crystal, space group, system, functional, volume [Å³/atom], observed
rock-salt InN, Fm-3m, -1.6% biaxial strain in the (110) plane, PET-OMAD-S (machine-learned potential), 12.3, unstrained InN (P63mc): volume = 15.39 Å³/atom (diffraction)
ordered HfSi0.75Ge0.25, "Pm, monoclinic", -, AM05, 16.9, -
LaCuSn, F-43m, -, r²SCAN, 25.4, -
TaVNi6, "Cmmm, orthorhombic", -, SCAN+rVV10, 11.2, -
Ta2Pb, "I4/mmm, tetragonal", (110)-plane biaxial strain: -1.2%, MACE-MPA-0 (machine-learned potential), 19.2, -
YAuOSe, "Cmme, orthorhombic", -, GGA-PBEsol, 18.2, -
CdZn2Se2Te, P3m1, -, GGA-PBEsol, 26.1, -
Na2K2SSe, "P4mm, tetragonal", -, HSE06, 29.8, -
Sc3Cu2Zn, P4/mmm, +1% uniaxial strain along [110], HSE06, 18.0, -
TlScF6, "R-3, rhombohedral", -, WC, 16.3, -
Li3LaBi2, P-3m1, -, PET-OMat-S (machine-learned potential), 24.7, "volume = 24.06 Å³/atom (200 K, diffraction)"
Ti3Sb, "Pm-3m, cubic", -, rSCAN, 17.7, Ti3Sb (Pm-3n): volume = 17.76 Å³/atom (diffraction)